PBEsol run on MnP-type PtGe (001) (Pnma), 15.2 Å thin film finished: N(E) within ~0.2 eV of E_F = 0.363 states/eV per atom
r2SCAN run on Cl1 Cs1 O3 (100) (Pmn21), 16.4 Å thin film finished: conduction band minimum below the vacuum level = 0.8 eV
PBE run on As1 Ga1 In1 Sb1 (R3m), Si-for-Ga substitution, substituted fraction x = 1/7 (remark: doubtful: it includes the strain energy of another functional's geometry) finished: substitution energy = 1.1 eV
PBEsol run on Hg1 Pb1 S2 (P4/mmm) finished: volume per atom = 23 Å³/atom
PW91 run on orthorhombic Ta3N5 (001), 20.7 Å thin film finished: ionisation energy = 4.7 eV; vs lab value: Ta3N5 (orthorhombic, Cmcm): ionisation energy = 6.2 eV (nanostructure, UPS)
SCAN run on TiHfCN (P4/mmm), neutral H interstitial, 32-atom cell, from the pure elements (remark: doubtful: it includes the strain energy of another functional's geometry) finished: ΔE_f = 1.6 eV
PBE run on O12 Sr4 Ti1 Zr3 (Im-3m) finished: volume per atom = 14 Å³/atom
SevenNet-l3i5+D3(BJ) (machine-learned potential) run on Cs2 F6 Na1 Sc1 (Fm-3m) finished: ΔH_f = -3.4 eV per atom
PBEsol run on As4 Hg1 Na4 Zn3 (I-42m) finished: bulk modulus B_0 = 41 GPa
PBEsol run on Mo3 W2 (100) (C2/m), 19.2 Å thin film finished: N(E) within ~0.2 eV of E_F = 0.683 states/eV per atom
PBEsol run on Al1 B1 N1 Sb1 (R3m), Zn-for-Al substitution, Zn doping level: 14.3% finished: N(E) within ~0.4 eV of E_F = 0.125 states/eV per atom
r²SCAN+rVV10 run on Ge1 O3 Ti1 (R-3), atomically thin sheet, 2-layer-thick film (remark: doubtful: the cells may differ in a second way, such as a distortion that only some of them made, so their differences needn't come from the stated change) finished: conduction band minimum below the vacuum level = 4.2 eV
LDA run on hexagonal close-packed Ti (11-20), 8.8 Å thin film finished: calculated bandgap energy = 0.0 eV; vs lab value: bulk Ti (P63/mmc): band gap = 0 eV (a metal, no gap)
rev-vdW-DF2 run on Ni1 Ti1, (010) surface slab, thickness t ≈ 10 Å finished: calculated bandgap energy = 0.0 eV
r2SCAN run on CaI2 (Pnnm), neutral H interstitial, 24-atom cell, Ca-rich finished: ΔE_f = 2.2 eV
HSE03 run on Al1 B1 N2 (11-20) (R3m), 5.7 Å thin film finished: calculated bandgap energy = 3.3 eV
PBE run on C40 TaSi2 (P6222) finished: N(E) within ~0.4 eV of E_F = 0.310 states/eV per atom
RPBE run on FeB-type TiSi (001), 9.9 Å thin film finished: E_vac − E_F = 3.7 eV
PBE run on HfSeTe, Nb substituting for Hf in a sheet, 8.33% Nb finished: N(E) within ~0.4 eV of E_F = 0.278 states/eV per atom
PBE run on Cu2 Mn1 S4 Sn1 (Fmm2) finished: total magnetic moment per atom = 0.6 μ_B/atom; vs lab value: Cu2 Mn1 S4 Sn1 (I-42m): saturation moment per atom = 0.5875 μB (in a saturating field, 1.4 K, vibrating-sample magnetometry)
LDA run on C3 Nb4 Ta2 (Cm), neutral Ta vacancy (site 2 of 2), pure-element reservoirs, 27-atom supercell finished: ΔE_f = 5.2 eV
PBE run on Mg2ZnSi2 (P2/c), (001) surface, 10.0 Å film finished: N(E) within ~0.2 eV of E_F = 0.136 states/eV per atom
PBEsol run on Rh1 Sn1 (001) (P213), 7.7 Å thin film finished: average nearest-neighbour interatomic distance = 2.632 Å, film thickness measured between the outermost atomic centers = 6.078 Å, separation of the closest pair of atoms = 2.602 Å
HSE06 run on S3 Se1 W2 (Cm), atomically thin sheet, 3-layer-thick film (remark: doubtful) finished: ionisation energy = 4.8 eV
optB86b-vdW run on Ge1 Se8 Sn3 (P-3m1), atomically thin sheet, 1-layer finished: ionisation energy = 6.0 eV
PBE run on Al1 In2 N3 (100) (Cmc21), 10.3 Å thin film finished: average nearest-neighbour interatomic distance = 1.980 Å, film thickness measured between the outermost atomic centers = 8.352 Å, separation of the closest pair of atoms = 1.889 Å
LDA run on H2 Pd2 Th1 (11-20) (P6/mmm), 9.2 Å thin film finished: E_vac − E_F = 4.2 eV
PBE run on YScSiO5 (C2) (remark: doubtful: it includes the strain energy of another functional's geometry) finished: ΔH_f = -3.3 eV per atom
PBE+D3(BJ) run on Mo2 Se1 Te3 (Pm), atomically thin sheet, 1-layer finished: cleavage energy E_cl = 0.6 J m⁻²
PBE run on Ba2 Cu2 La1 O8 Ta1 (P4/mmm), neutral Ba vacancy, pure-element reservoirs, 28-atom supercell finished: ΔE_f = 7.2 eV
PBE run on Nb1 P4 Ta1 (Cm) finished: a = 8.899 Å, lattice parameter b = 3.287 Å, c lattice constant = 7.552 Å, ρ = 6.846 g/cm³, average nearest-neighbour interatomic distance = 2.468 Å, angle between the a and c axes of the conventional cell = 119.1 degrees
LDA run on vacancy-ordered double perovskite Rb2ZrCl6 (remark: doubtful: it includes the strain energy of another functional's geometry) finished: ΔH_f = -2.1 eV per atom